Calculated properties

When C4CaMn3O12 [R32] is calculated with r2SCAN+U, the largest spin moment within a sphere is 4.25 μB.
When Mn2CoSn [Imm2] is calculated with DFT (r2SCAN), the largest spin moment within a sphere is 3.71 μB.
When S9V2 [C2/c] is calculated with r2SCAN+rVV10, the largest spin moment within a sphere is 0.71 μB.
We ran DFT (r2SCAN) on AlBaO6Ru [P312] and found that its largest spin moment within a sphere is 0.52 μB.
When Li14Mn2S9 [P-3] is calculated with DFT (r2SCAN), the largest spin moment within a sphere is 4.11 μB.
When BaCaF7Ni [P21/c] is calculated with r2SCAN+U, the largest spin moment within a sphere is 0.91 μB, the mean spin splitting in the top 1 eV of filled states is 0.006 eV and the mean spin splitting in the bottom 1 eV of empty states is 0.002 eV.
We ran DFT (r2SCAN) on CuMnS2 [R3m] and found that its largest spin moment within a sphere is 3.87 μB.
We ran DFT (r2SCAN) on GePt2V [Pmma] and found that its largest spin moment within a sphere is 1.44 μB.
We ran r2SCAN+U on Ba4Mn2O7 [Cmce] and found that its largest spin moment within a sphere is 3.23 μB and its best other order less best altermagnet is -86 meV per magnetic atom.
We ran DFT (r2SCAN) on AgMnPd3 [P21/m] and found that its largest spin moment within a sphere is 4.24 μB.
We ran r2SCAN+U on FeOF (iron oxyfluoride) [Pnma] and found that its largest spin moment within a sphere is 3.86 μB and its best other order less best altermagnet is -8.9 meV per magnetic atom. When FeOF (tetragonal, P42/mnm) is measured, the ordered moment is 4.8 μB (for Fe, neutron diffraction).
We ran DFT (r2SCAN) on Ca7Y [Fm-3m] and found that its largest spin moment within a sphere is 0.08 μB.
We ran r2SCAN+U on MgFe2O4 [C2/m] and found that its largest spin moment within a sphere is 3.87 μB. Experimentally, MgFe2O4 (spinel, Fd-3m) has an ordered moment of 3.89 μB (for Fe, Fe3+ on tetrahedral A site, 14 mol% Mg on A sites, neutron diffraction).
When Cu2(OH)3Cl [P21/m] is calculated with r2SCAN+U+rVV10, the largest spin moment within a sphere is 0.74 μB and the best other order less best altermagnet is -3.2 meV per magnetic atom.
We ran r2SCAN+rVV10 on K2NpPbSe4 [P2/m] and found that its largest spin moment within a sphere is 3.08 μB.
We ran DFT (r2SCAN) on ScZrFeSi2 [C2/m] and found that its largest spin moment within a sphere is 1.90 μB.
When C3H7MnNO6 [Pna21] is calculated with r2SCAN+U+rVV10, the largest spin moment within a sphere is 4.28 μB, the mean spin splitting in the top 1 eV of filled states is 0.002 eV, the mean spin splitting in the bottom 1 eV of empty states is 0.011 eV and the best other order less best altermagnet is 0.0 meV per magnetic atom.
We ran r2SCAN+rVV10 on 2H-niobium ditelluride and found that its largest spin moment within a sphere is 0.59 μB.
We ran DFT (r2SCAN) on EuNi2P2 [I4/mmm] and found that its largest spin moment within a sphere is 6.63 μB.
When FeLaO6RuSr [Pc] is calculated with r2SCAN+U, the largest spin moment within a sphere is 3.89 μB and the best other order less best altermagnet is -41 meV per magnetic atom.
When Co2CsO18P6 [C2/m] is calculated with r2SCAN+U, the largest spin moment within a sphere is 2.90 μB, the mean spin splitting in the top 1 eV of filled states is 0.004 eV, the mean spin splitting in the bottom 1 eV of empty states is 0.002 eV and the largest spin polarisation of a current is 24 %.
When ClNiSe [Pmmn] is calculated with r2SCAN+rVV10, the largest spin moment within a sphere is 0.52 μB.
When CuF6KLi [C2/m] is calculated with DFT (r2SCAN), the largest spin moment within a sphere is 0.57 μB and the best other order less best altermagnet is -0.2 meV per magnetic atom.
When cubic double perovskite barium yttrium ruthenate is calculated with DFT (r2SCAN), the largest spin moment within a sphere is 1.57 μB. Experiment gives Ba2YRuO6 (Fm-3m) an ordered moment of 2.2 μB (B-site ordered cubic double perovskite, powder, for Ru, neutron diffraction).